[HSE06+D3] β-InSe: volume = 30.3 Å3/atom
[BEEF-vdW] Au1 Mo1 Nb2 (Fm-3m, #225): volume = 17.6 Å3/atom
[hybrid DFT (HSE06)] As1 Cu2 P1 Si2 Ti2 (P4mm, #99): volume = 14.0 Å3/atom
[DFT (r2SCAN)] Al2 Hf6 Pt1 (P-62m, #189), P = 6 GPa: volume = 19.3 Å3/atom
[DFT (LDA)] Cd1 O4 Sn3 (Amm2, #38): volume = 16.4 Å3/atom
[DFT (r2SCAN)] Ag3 Pt5 (Amm2, #38): volume = 16.0 Å3/atom
[SevenNet-0+D3(BJ) (machine-learned potential)] ScBiO3 (C2/m): volume = 14.2 Å3/atom; vs observed: ScBiO3 (C2): volume 13.73 Å³/atom (diffraction)
[r²SCAN+SOC] Al1 Zr4 (I4/m, #87): volume = 21.7 Å3/atom
[PBEsol+D3] Hg2 In1 K1 Se4 (I222, #23): volume = 28.2 Å3/atom
[DFT (PBEsol)] Li5HBr3F (Cm): volume = 18.7 Å3/atom
[DFT (r2SCAN)] Ag1 Cu1 Mg1 Se4 Si1 (I-4, #82): volume = 23.5 Å3/atom
[r²SCAN+rVV10] YNi2Si2 (I4/mmm): volume = 14.7 Å3/atom; vs observed: volume 14.97 Å³/atom (diffraction)
[DFT (PBEsol)] Br4 Cs2 Pb1 (C2/m, #12), +2% isotropic strain within the (010) plane: volume = 39.4 Å3/atom
[r²SCAN+D3(BJ)-ATM+SOC] La2AuCu (Pm): volume = 26.1 Å3/atom
[DFT (PBEsol)] Al2 Ca2 S5 (Ima2, #46): volume = 20.7 Å3/atom
[DFT (PBEsol)] NbVMoO8 (Cm): volume = 13.4 Å3/atom
[r²SCAN+rVV10] 1T-HfS2: volume = 22.3 Å3/atom
[hybrid DFT (HSE06)] Cu1 In1 O8 W2 (C2/c, #15): volume = 11.8 Å3/atom; vs observed: volume 11.68 Å³/atom (diffraction)
[GFN1-xTB (tight binding)] wurtzite GaP, P = 0.5 GPa: volume = 22.4 Å3/atom; vs observed: GaP (F-43m) at ambient pressure: volume 20.24 Å³/atom (diffraction)
[PET-OMat-S (machine-learned potential)] Na2 Sb2 Th1 (P-3m1, #164): volume = 32.1 Å3/atom
[r²SCAN-L] Ag1 Cu3 Mg1 Sn1 (R3m, #160): volume = 15.8 Å3/atom
[AM05] Si2 Sn1 (I4_1/amd, #141): volume = 24.5 Å3/atom
[SOGGA] Cd1 Na2 Se2 (P3m1, #156): volume = 24.3 Å3/atom
[r²SCAN+rVV10] Co1 Hf1 In1 Zn1 (Imm2, #44): volume = 15.7 Å3/atom
[r²SCAN+SOC] Mg1 Sn1 Zn1 (P6_3/mmc, #194): volume = 20.4 Å3/atom
[DFT (LDA)] Ag1 Ga2 Ni2 (P-3m1, #164): volume = 13.9 Å3/atom
[PBEsol+D3] Cl3 F1 (Cmc2_1, #36), P = 6 GPa: volume = 17.2 Å3/atom
[HISS+SOC] Ba1 Mg1 O1 Po1 (P6_3mc, #186), +1% isotropic strain within the (0001) plane: volume = 28.7 Å3/atom
[vdW-DF3-opt2] As2 Ir2 Sr1 (I4/mmm, #139): volume = 20.1 Å3/atom
[r²SCAN+SOC] Cd4 S5 Sn1 (I4/mmm, #139): volume = 21.1 Å3/atom
[DFT (PBEsol)] CsGaSe2 (C2/c), at 1 GPa: volume = 31.1 Å3/atom
[r²SCAN+rVV10] Co1 Mn1 Ni5 Pt1 (P4/mmm, #123): volume = 11.5 Å3/atom